First-principles data

We ran r2SCAN on a Cd-for-Al substitution (Cd_Al) (site 3 of 7) in ordered Ga0.125Al0.875As0.5Sb0.5 in Cm (14.3% Cd doping) and found that its a is 29.05 Å, its cell parameter along the b axis is 4.131 Å, its c lattice constant is 7.288 Å, its average bond length at the dopant site (4 nearest neighbors) is 2.721 Å and its volume change per atom is 1.675 %.
We ran PBEsol on a Se-for-S substitution (Se_S) in RbYOS in Pmm2 (1 in every 8 substituted) and found that its a is 3.730 Å, its cell parameter along the b axis is 4.363 Å, its c lattice constant is 6.849 Å, its average bond length at the dopant site (2 nearest neighbors) is 2.713 Å and its volume change per atom is 0.819 %.
We ran r2SCAN on a Hg-for-In substitution (Hg_In) in LaCu2InO4 in P-1 (1 in every 4 substituted) and found that its a is 3.712 Å, its cell parameter along the b axis is 6.150 Å, its c lattice constant is 6.033 Å, its average bond length at the dopant site (6 nearest neighbors) is 2.575 Å and its volume change per atom is 1.267 %.
When willemite-II Si3N4 in I-43d is calculated with PBEsol, the a is 6.455 Å.
Experimentally, Li (Im-3m) has a = 3.5 Å (bcc, 298 K) and a density of 0.534 g/cm³ (at STP). We ran PBEsol on body-centered cubic lithium and found that its a is 3.428 Å, its ρ_calc is 0.572 g/cm3, its average nearest-neighbor distance ⟨dNN⟩ is 2.969 Å and its mean Li–neighbor distance (8 nearest neighbors) is 2.969 Å.
When CoPtGeSi in Pmn2_1 is calculated with PBEsol, the a is 3.490 Å, the cell parameter along the b axis is 5.321 Å, the c lattice constant is 5.981 Å, the ρ_calc is 10.61 g/cm3, the average nearest-neighbor distance ⟨dNN⟩ is 2.349 Å and the shortest nearest-neighbor distance is 2.328 Å.
We ran PBE on In5As4Sb in I-4 and found that its a is 9.921 Å and its c lattice constant is 6.282 Å.
Experimentally, RuGe (P213) has a = 4.85 Å (cubic). When B20 RuGe in P2_13 is calculated with LDA, the a is 4.795 Å.
When ordered Zr0.5Ti0.5Si in Pmc2_1 is calculated with PBE, the a is 3.727 Å, the cell parameter along the b axis is 5.180 Å, the c lattice constant is 6.811 Å, the ρ_calc is 4.931 g/cm3, the average nearest-neighbor distance ⟨dNN⟩ is 2.549 Å and the shortest nearest-neighbor distance is 2.437 Å.
Experiment gives BaSe2 (C2/c) a = 9.82, b = 4.929, c = 9.335 Å (powder, Guinier X-ray diffraction, on the paper's own axes) and a density of 4.94 g/cm³ (ThC2 type, X-ray diffraction). We ran r2SCAN on barium diselenide in C2/c and found that its a is 9.817 Å, its cell parameter along the b axis is 4.971 Å, its c lattice constant is 9.398 Å, its ρ_calc is 4.846 g/cm3, its average nearest-neighbor distance ⟨dNN⟩ is 2.708 Å and its conventional-cell β is 118.1 degrees.
When Pt2Cu3 in R-3m is calculated with PBEsol, the a is 2.666 Å, the c lattice constant is 31.90 Å, the ρ_calc is 14.73 g/cm3, the average nearest-neighbor distance ⟨dNN⟩ is 2.551 Å and the shortest nearest-neighbor distance is 2.497 Å.
When a N-for-O substitution (N_O) (site 1 of 3) in ordered PbZr0.5Ti0.5O3 in I4mm (8.33% N doping) is calculated with PBEsol (remark: doubtful: the cells may differ in a second way, such as a distortion that only some of them made, so their differences needn't come from the stated change), the a is 5.731 Å, the c lattice constant is 8.183 Å and the average bond length at the dopant site (2 nearest neighbors) is 2.099 Å.
When a S-for-As substitution (S_As) in BeGePAs in R3m (25% S doping) is calculated with PBEsol, the a is 3.710 Å, the c lattice constant is 18.29 Å, the average bond length at the dopant site (4 nearest neighbors) is 2.223 Å and the volume change per atom is -1.017 %.
When ordered Mg0.2Cd0.4Zn0.4Te in R3m is calculated with r2SCAN, the a is 4.491 Å, the c lattice constant is 55.40 Å, the ρ_calc is 5.241 g/cm3, the average nearest-neighbor distance ⟨dNN⟩ is 2.721 Å and the shortest nearest-neighbor distance is 2.644 Å.
When Y3Pt4 in R-3 is calculated with r2SCAN, the a is 13.21 Å and the c lattice constant is 5.701 Å.
When Ga2AlP3 in P3m1 is calculated with PBE, the a is 3.893 Å and the c lattice constant is 9.533 Å.
We ran PBE on Pt2Ni3 in C2/m and found that its a is 8.253 Å, its cell parameter along the b axis is 3.738 Å and its c lattice constant is 5.851 Å.
We ran r2SCAN on a C-for-N substitution (C_N) in AlBNP in Pmm2 (12.5% C doping) (remark: doubtful: the cells may differ in a second way, such as a distortion that only some of them made, so their differences needn't come from the stated change) and found that its a is 2.788 Å, its cell parameter along the b axis is 3.313 Å, its c lattice constant is 4.883 Å, its average bond length at the dopant site (2 nearest neighbors) is 1.648 Å and its volume change per atom is 1.173 %.
When Ge5C3 in Pmm2 is calculated with PBEsol, the a is 3.343 Å, the cell parameter along the b axis is 6.987 Å and the c lattice constant is 4.855 Å.
We ran PBEsol on Si substituting for As in SrAs2O6 in P-31m (1 in 6) and found that its a is 4.872 Å, its c lattice constant is 5.438 Å, its average bond length at the dopant site (6 nearest neighbors) is 1.794 Å and its volume change per atom is -1.183 %.
When CuSn4 in Ccce is calculated with PBE, the a is 6.461 Å, the cell parameter along the b axis is 11.93 Å, the c lattice constant is 6.396 Å, the ρ_calc is 7.257 g/cm3, the average nearest-neighbor distance ⟨dNN⟩ is 2.797 Å and the shortest nearest-neighbor distance is 2.797 Å.
When Mg2As2O7 (C2/m) is measured, a = 6.567, b = 8.524, c = 4.739 Å (X-ray diffraction, on the paper's own axes). When thortveitite-type magnesium pyroarsenate in C2/m is calculated with PBE, the a is 6.614 Å, the cell parameter along the b axis is 8.675 Å, the c lattice constant is 4.842 Å and the conventional-cell β is 103.3 degrees.
We ran PBEsol on a (110) slab of BeFeNiSi (≈8-Å-thick layer) (remark: doubtful) and found that its a is 3.782 Å, its cell parameter along the b axis is 5.348 Å, its average nearest-neighbor distance ⟨dNN⟩ is 2.280 Å and its vertical height h between the lowest and highest atoms is 5.840 Å.
When a Hf-for-Ta substitution (Hf_Ta) (next to 8 Ta) in Ta2W in P4/mmm (1 in every 16 substituted) is calculated with r2SCAN, the a is 3.251 Å, the c lattice constant is 9.895 Å, the average bond length at the dopant site (8 nearest neighbors) is 2.914 Å and the volume change per atom is 0.801 %.
We ran PBE on Si2CGe in P3m1 and found that its a is 3.482 Å and its c lattice constant is 11.82 Å.
We ran PBEsol on a Cd-for-In substitution (Cd_In) (site 3 of 3) in PtHgIn in P3m1 (1 in every 12 substituted) and found that its a is 4.511 Å, its c lattice constant is 10.99 Å, its average bond length at the dopant site (4 nearest neighbors) is 2.817 Å and its volume change per atom is -0.053 %.
When a Cu-for-Pt substitution (Cu_Pt) in geversite (platinum diantimonide) (1 in every 8 substituted) is calculated with r2SCAN, the a is 6.501 Å, the average bond length at the dopant site (6 nearest neighbors) is 2.680 Å and the volume change per atom is -0.031 %.
We ran PBEsol on Fe substituting for Al (site 3 of 6) in Mn4Al11 in P-1 (1 in 22) and found that its a is 4.978 Å, its cell parameter along the b axis is 5.008 Å, its c lattice constant is 8.670 Å, its average bond length at the dopant site (12 nearest neighbors) is 2.664 Å and its volume change per atom is -0.294 %.
When CuBS2 (I-42d) is measured, a = 5.044, c = 8.947 Å (powder X-ray diffraction). We ran PBEsol on CuBS2 in I-42d and found that its a is 4.956 Å, its c lattice constant is 9.017 Å, its ρ_calc is 4.153 g/cm3, its average nearest-neighbor distance ⟨dNN⟩ is 2.017 Å and its shortest nearest-neighbor distance is 1.940 Å.
We ran PBE on V substituting for Ta in TaNbWP3 in P3m1 (1 in 4) and found that its a is 3.286 Å, its c lattice constant is 9.834 Å, its average bond length at the dopant site (6 nearest neighbors) is 2.475 Å and its volume change per atom is -1.153 %.
When Si substituting for Al in Ta3W3Al2 in R32 (12.5% Si) is calculated with PBEsol, the a is 7.137 Å, the c lattice constant is 8.720 Å, the average bond length at the dopant site (12 nearest neighbors) is 2.798 Å and the volume change per atom is -0.524 %.
We ran PBEsol on lithium aluminum hydride in P-43m and found that its a is 4.027 Å.